Calculated properties

r2SCAN+rVV10 gives LaAgTe2 (space group P-421m) an atomic volume of 33 A^3/atom.

HSEsol predicts that AgNa5Ge2Se7 (space group C2/c) has an atomic volume of 25 A^3/atom.

Experiment gives NiP (Pbca) a volume of 12.72 Å³/atom (diffraction). r²SCAN predicts that NiP (space group Cmc2_1) has an atomic volume of 12 A^3/atom.

r²SCAN predicts that AlZr2O8As (space group I-4) has an atomic volume of 10 A^3/atom.

r2SCAN+rVV10 predicts that TiV2MoO10 (space group Pc) has an atomic volume of 15 A^3/atom.

r2SCAN+rVV10 predicts that AuRbCs (space group R3m) has an atomic volume of 60 A^3/atom.

r²SCAN gives NaTaB3 (space group R-3m) an atomic volume of 12 A^3/atom.

HSE06 predicts that Co2Mg7O9 (space group C2/m) has an atomic volume of 9 A^3/atom.

r2SCANh gives La8BiGa15O36 (space group Cm) an atomic volume of 13 A^3/atom.

r²SCAN gives Sc3CO2 (space group C2/m) an atomic volume of 12 A^3/atom.

Experimentally, RhFe (Pm-3m) has a volume of 13.41 Å³/atom (diffraction). r²SCAN predicts that B2 RhFe (space group Pm-3m) has an atomic volume of 13 A^3/atom.

r2SCAN+rVV10 gives MgBi2Te4 (space group C2/m) an atomic volume of 33 A^3/atom.

r²SCAN gives ZrHfN2IBr (space group P2_1/m) an atomic volume of 24 A^3/atom.

r2SCAN+rVV10 predicts that AgPrTe2 (space group P-42_1m) has an atomic volume of 32 A^3/atom.

r2SCAN+rVV10 predicts that GaZn2AgSe4 (space group I-42m) has an atomic volume of 23 A^3/atom.

rev-vdW-DF2 predicts that Bi5Zr5Se16 (space group Cm) has an atomic volume of 27 A^3/atom.

r²SCAN predicts that Zn2CaSrO4 (space group P2_1/m) has an atomic volume of 13 A^3/atom.

r²SCAN gives CuPt2Si2 (space group P-3m1) an atomic volume of 15 A^3/atom.

r2SCAN+U gives Fe3Sb2O10 (space group P4_2/mnm) an atomic volume of 11 A^3/atom.

r2SCAN+rVV10 gives BiSb3Te6 (space group R-3m) an atomic volume of 33 A^3/atom.

r²SCAN predicts that In2Si2O5 (space group Fm-3m) has an atomic volume of 20 A^3/atom.

r²SCAN predicts that Ir2TiMg2 (space group I4/mmm) has an atomic volume of 16 A^3/atom.

In the lab, Co3Ta (R-3m) shows a volume of 12.21 Å³/atom (diffraction). r²SCAN gives Co3Ta (space group R-3m) an atomic volume of 12 A^3/atom.

HSE06 gives SnTiO3 (space group P2_1/c) an atomic volume of 14 A^3/atom.